DFT results

ThZrP₂ (R3̄m, rhombohedral) by r²SCAN -> formation energy -1.61 eV/atom
RbSn(CO₃)F (P3m1, trigonal) by PBE -> formation energy -1.76 eV/atom
sodium orthophosphate (Pnma, orthorhombic) by r²SCAN -> formation energy -2.34 eV/atom [expt.: Na3PO4 (P-421c): formation enthalpy -457 kcal/mol (298 K)]
Ta4Ni3H (Amm2) by r²SCAN -> formation energy -0.17 eV/atom
Ba2AgO2I2 (I4/mmm) by r2SCAN+rVV10 -> formation energy -1.90 eV/atom
CaBN (C2/m, monoclinic) by r²SCAN -> formation energy -1.04 eV/atom
trimagnesium diarsenide (Pbcn, orthorhombic) by r²SCAN -> formation energy -0.73 eV/atom [expt.: Mg3As2 (cubic, Ia-3): formation enthalpy -421 kJ/mol, or -0.873 eV/atom]
YBeB (P6₃/mmc, hexagonal) by r²SCAN -> formation energy -0.25 eV/atom
antiperovskite Ca₃PbO (Pm3̄m, cubic) by r2SCAN+rVV10 -> formation energy -1.80 eV/atom
Ag4ICl5 (C2/m) by r²SCAN -> formation energy -0.54 eV/atom
LaPtSi (P6₃/mmc, hexagonal) by r²SCAN -> formation energy -1.22 eV/atom
NaBiPo₂ (R3̄m, rhombohedral) by r²SCAN -> formation energy -0.49 eV/atom
Ra₂BeF₆ (P3̄m1, trigonal) by r²SCAN -> formation energy -3.80 eV/atom
chalcopyrite zinc silicon diarsenide by r2SCAN+D4 -> formation energy -0.28 eV/atom [expt.: formation enthalpy -92.9 kJ/mol, or -0.241 eV/atom]
Zn₂GaAsTe₂ (Imm2, orthorhombic) by r2SCAN+rVV10 -> formation energy -0.44 eV/atom
phosphoryl nitride (Cc, monoclinic) by HSE06 -> formation energy -1.22 eV/atom [expt.: PON (alloy, I-42d): formation enthalpy -371.7 kJ/mol (298 K, high-temperature solution calorimetry in sodium molybdate melt)]
DyRu2P2 (I4/mmm) by r²SCAN -> formation energy -1.14 eV/atom
Mg2IrPt (Fm-3m) by PBEsol -> formation energy -0.51 eV/atom
TlReO4 (Cmc21) by r²SCAN -> formation energy -1.64 eV/atom
NiBe2Zn (Fm-3m) by r²SCAN -> formation energy -0.19 eV/atom
UHfC₂ (P4/mmm, tetragonal) by r²SCAN -> formation energy -0.61 eV/atom
BaAgGe (P63/mmc) by r²SCAN -> formation energy -0.45 eV/atom
YPd₂Be₃ (P6/mmm, hexagonal) by r²SCAN -> formation energy -0.50 eV/atom
La₃Sn (P6₃/mmc, hexagonal) by r2SCAN+rVV10 -> formation energy -0.56 eV/atom